Measurements on LuSi (Cmcm) find a = 4.15, c = 3.75 Å (on the paper's own axes). r2SCAN meta-GGA predicts that LuSi in No. 63 has a unit-cell parameter a of 4.145 Å, a cell parameter along the b axis of 10.253 Å and a c lattice constant of 3.753 Å. Measurements on TbVO4 (I41/amd) find a = 7.177, c = 6.326 Å (powder). PBE+U predicts that zircon TbVO<sub>4</sub> has a unit-cell parameter a of 7.227 Å and a c lattice constant of 6.337 Å. PBE0 gives K<sub>2</sub>Sn<sub>2</sub>S<sub>5</sub> in No. 15 a unit-cell parameter a of 11.172 Å, a cell parameter along the b axis of 7.948 Å, a c lattice constant of 11.598 Å and a lattice angle β of 108.37 °. Experiment gives Bi2Se3 (R-3m) a = 4.14 Å. rev-vdW-DF2 predicts that rhombohedral Bi<sub>2</sub>Se<sub>3</sub> has a unit-cell parameter a of 4.173 Å and a c lattice constant of 28.896 Å.